tantalum digermanide (TaGe2) (C2/m); CHGNet 0.3.0 (machine-learned potential) (remark: doubtful: it relaxed to a cell whose proportions differ from the given one's by over 8%); volume 18.1 Å³ per atom [experimental value: TaGe2 (P6222): volume 15.79 Å³/atom (diffraction)]
BaYbCu2Se2F2 (P4mm); HSE06; median energy of the optical transitions 6.614 eV
Pb3MoO6 (C2/m); HSE06; onset of strong absorption (10 per μm) 3.079 eV; reflectance at 589 nm 21.27 %; refractive index at 589 nm 2.712; extinction coefficient at 589 nm 0.003; refractive index at 193 nm 1.951; extinction coefficient at 193 nm 1.367
Ga4TiO8 (C2/m), +1.5% shear strain between [001] and [010]; PBEsol; calculated smallest direct gap 2.521 eV
SrMnHgGa2 (P4/mmm); SevenNet-0 (machine-learned potential); formation energy -0.21 eV per atom
CdPbP2 (P-4m2); SevenNet-l3i5 (machine-learned potential) (remark: without LO-TO splitting); highest zone-center phonon frequency 270 cm⁻¹
Mo3RuIrPt (Amm2), [001] axis strained uniaxially by +1.2%; r2SCAN; lattice constant a 8.929 Å; lattice constant b 2.746 Å; lattice constant c 14.63 Å; density 14.38 g/cm³; mean distance to the nearest neighbour 2.729 Å; shortest distance from Pt to its first shell of neighbours 2.746 Å
V2Ta4C3N3 (P3m1), on the lattice of V2W4C3N3; r2SCAN+rVV10; density of states within about 0.4 eV of the Fermi level 0.526 states/eV per atom
ScAuSn (Pnma); PET-MAD-S 1.6 (machine-learned potential) (remark: without LO-TO splitting); highest zone-center phonon frequency 208 cm⁻¹
C2N4O4Te3 (C2/c), [100] axis strained uniaxially by +3%; HSE06+D3; longest distance from N to its first shell of neighbours 1.897 Å
Sr3Pb5O8 (I4mm); SevenNet-l3i5 (machine-learned potential); lowest optical phonon at the zone centre (negative if imaginary) 31.87 cm⁻¹
SrFeBi2O6 (R3), [0001] axis strained uniaxially by +3%; HSE06; net magnetic moment 0.40 μB per atom
cubic pyrochlore calcium pyrotantalate, (001)-plane biaxial strain: +2%; DD-RSH-CAM; calculated band gap 4.46 eV
In2TiF6 (C2/m); PET-OMat-S (machine-learned potential); shear modulus (Hill average) 6.09 GPa; Young's modulus (Hill average) 15.55 GPa; Poisson's ratio (Hill average) 0.276; longitudinal speed of sound in a polycrystal 2.286 km/s; transverse speed of sound in a polycrystal 1.272 km/s; elastic Debye temperature 157.6 K
PdAu6Sn (I4/mmm); HISS+SOC; calculated band gap 0.00 eV
ScHfBi (P4/nmm); rev-vdW-DF2; calculated band gap 0.00 eV
Y2TiPd6 (P6/mmm); mBEEF (remark: doubtful); net magnetic moment 0.15 μB per atom
GeSnO2Cl2 (P4mm); r2SCAN+rVV10; volume 16.3 Å³ per atom
HfFe2Ge (Fm-3m); LDA; lowest optical phonon at the zone centre (negative if imaginary) 201.8 cm⁻¹
Ta3Ni (Pm-3n); r2SCAN; volume 16.3 Å³ per atom
Na3ScCl6 (R3); PET-OMat-S (machine-learned potential); shear modulus (Hill average) 9.12 GPa; Young's modulus (Hill average) 23.97 GPa; elastic constant C11 34.86 GPa; elastic constant C12 16.72 GPa; elastic constant C13 15.04 GPa; elastic constant C33 31.34 GPa
Mn2Fe3Ge (P63/mmc); PET-OMat-S (machine-learned potential); formation energy 0.01 eV per atom
ZrSc5AlAs2 (Amm2); PET-MAD-S 1.6 (machine-learned potential); bulk modulus 78 GPa
Co2B (I4/mcm), +1.2% biaxial strain in the (001) plane; LDA; energy relative to the unstrained cell 4.070 meV/atom; mean in-plane stress, positive in tension 6.106 GPa
La2Hf2O5Se2 (I4/mmm), (001)-plane biaxial strain: -0.75%; SevenNet-0 (machine-learned potential); energy relative to the unstrained cell 0.993 meV/atom; mean in-plane stress, positive in tension -1.138 GPa
ScPdSn2 (P4/nmm); PBEsol+DMFT; largest lasting moment of a d shell in the paramagnet 0.017 μB; largest instantaneous moment of a d shell 0.700 μB; mass enhancement of the quasiparticles 1.006
TaNb2VN4 (Pmm2); r2SCAN; longest distance from Ta to its first shell of neighbours 2.182 Å
wurtzite manganese monoselenide; TPSSh (remark: not the ground state); net magnetic moment 2.50 μB per atom
C2H6IN (Pbca); rVV10 (remark: without LO-TO splitting); highest zone-center phonon frequency 3032 cm⁻¹
La2YIn3S6 (C2/m); SevenNet-0 (machine-learned potential); bulk modulus 43 GPa
Sc2TiAs3 (P-3m1); r2SCAN; formation energy -1.40 eV per atom
Zn3Al2Se6 (R3); PBEsol; formation energy -0.73 eV per atom